LiPaN2 (P2/m) / HSE06 / calculated bandgap: 2.84 eV
alpha-Zn3P2 (P42/nmc), start: r²SCAN / GW (G₀W₀@r2SCAN) / calculated bandgap: 1.20 eV; vs experiment: band gap = 1.5 eV
GeSi2O6 (C2) / HSE06 / calculated bandgap: 6.81 eV
Bi2Ga4O9 (Pbam) / G0W0 with spin-orbit coupling / calculated bandgap: 4.66 eV; vs experiment: band gap = 2.75 eV (powder)
Mg<sub>2</sub>Zr<sub>2</sub>N (No. 164) / vdW-DF-cx / calculated bandgap: 0.00 eV
Ti3V5C3 (P4/mmm) / r2SCAN / calculated bandgap: 0.00 eV
CdIn<sub>2</sub>GeN<sub>4</sub> (No. 31) / HSE06 / calculated bandgap: 1.40 eV
In2TeO6 (P321) / r2SCAN+rVV10 / calculated bandgap: 2.09 eV
TeO3 (P321) / HSE06 / calculated bandgap: 2.19 eV; vs experiment: TeO3 (VF3-type rhombohedral (phase I, beta-TeO3), R-3c): band gap = 3.25 eV (powder)
D022 ZrAl<sub>3</sub> / r2SCAN / calculated bandgap: 0.00 eV; vs experiment: ZrAl3 (tetragonal, I4/mmm): band gap = 0 eV (a metal, no gap)
Ge<sub>2</sub>Si<sub>2</sub>O<sub>7</sub> (No. 5) / HSE06 / calculated bandgap: 4.48 eV
WC-type TaC (P-6m2) / r2SCAN / calculated bandgap: 0.00 eV